Ga₆S₇ (space group P3m1); DD-RSH-CAM with spin-orbit coupling; calculated band gap 2.27 eV
Ge2ICl3 (space group Cm); DD-r²SCANH with spin-orbit coupling; calculated band gap 2.27 eV
Cs₃NaO (space group P6₃/mmc); r²SCAN+rVV10; calculated band gap 0.50 eV
LiZnVS₄ (space group I4̄); HSE06; calculated band gap 1.67 eV
ilmenite-type MgGeO₃; HSE06; calculated band gap 5.94 eV [measured: MgGeO3 (Pbca): optical gap 5.68 eV (polycrystal, 295 K, diffuse reflectance)]
KAg₃Se₂ (space group C2/m); HSE06; calculated band gap 0.78 eV [measured: band gap 1.0 eV (powder, UV-vis spectroscopy)]
BaSO₄ (space group I4₁/amd); r²SCAN; calculated band gap 6.63 eV
LiCaN (space group Pnma); optB86b-vdW; calculated band gap 1.52 eV
BaGaSbO (space group Pmn2₁); HSE06; calculated band gap 1.52 eV
Heusler Ru2TiSn (space group Fm-3m); HSE06; calculated band gap 0.67 eV
PbGe₂S₃ (space group Cmc2₁); HSE06; calculated band gap 1.46 eV
CsBrClF (space group P4mm); HSE06; calculated band gap 3.66 eV